Calculated properties

Ru$_{2}$BaSrO$_{6}$ (Fm$\bar{3}$m, no. 225) by AM05 (remark: doubtful) → largest spin moment on one atom 1.153 μB
Al$_{3}$VO$_{6}$ (R3, no. 146), biaxially strained by +1% in the (0001) plane by PBE → largest spin moment on one atom 1.830 μB, energy relative to the unstrained cell 2.538 meV/atom, mean in-plane stress, positive in tension 4.730 GPa
Cr$_{3}$MoO$_{8}$ (Cmmm, no. 65), at 6 GPa by HSE06 → largest spin moment on one atom 2.764 μB
CoLiF$_{4}$ (P2$_{1}$/c, no. 14) by RPBE (remark: not the ground state) → largest spin moment on one atom 3.105 μB; vs measured: ordered moment 3.62 μB (for Co, 2 K, neutron powder diffraction)
Ni$_{5}$Ce (P6/mmm, no. 191), under a pressure of 12 GPa, starting symmetry P6/mmm by PBEsol (remark: doubtful) → largest spin moment on one atom 0.207 μB
SnVSe$_{4}$, 2D form, uniaxially strained by -2% along a shortest lattice vector by LDA (remark: doubtful) → largest spin moment on one atom 0.000 μB
CrCoCuF$_{6}$ (P4$_{2}$nm, no. 102) by r²SCAN → largest spin moment on one atom 3.080 μB
cubic Co$_{3}$O$_{4}$ by PBEsol (remark: not the ground state) → largest spin moment on one atom 2.159 μB; vs measured: ordered moment 3.25 μB (for Co, 4.2 K, Co2+ site)
GaCrFeO$_{4}$ (Imma, no. 74) by r²SCAN → largest spin moment on one atom 3.590 μB
Zn$_{3}$CoCsF$_{9}$ (P$\bar{6}$c2, no. 188) by PBE+U → largest spin moment on one atom 2.800 μB
V$_{2}$GaInO$_{8}$ (P$\bar{3}$m1, no. 164) by r²SCAN → largest spin moment on one atom 0.000 μB
AgCrS2 (R3m), +2% uniaxial strain along [0001] by PBE+U → largest spin moment on one atom 3.125 μB; vs measured: unstrained AgCrS2 (R3m): ordered moment 2.66 μB (for Cr, 1.5 K, neutron powder diffraction)
FePS$_{3}$ (C2/m, no. 12) by LDA (remark: not the ground state) → largest spin moment on one atom 2.963 μB; vs measured: ordered moment 4.52 μB (monoclinic layered, single crystal, for Fe, 2 K, single-crystal neutron diffraction)
CrN (I4/mmm), at 10 GPa by PBE → largest spin moment on one atom 1.967 μB; vs measured: CrN (phase not stated) at ambient pressure: ordered moment 2.4 μB (for Cr, 77 K)
Mn$_{2}$P$_{2}$S$_{3}$Se$_{3}$ (Cm, no. 8), biaxially strained by -1.5% in the (001) plane by rSCAN → largest spin moment on one atom 4.227 μB; vs measured: unstrained MnPS1.5Se1.5 (alloy, layered rhombohedral, MnPSe3 type, R-3): ordered moment 4.37 μB (for Mn, 15 K, neutron magnetic PDF)
kappa-phase NiW$_{4}$Hf$_{9}$ by PBE → largest spin moment on one atom 0.000 μB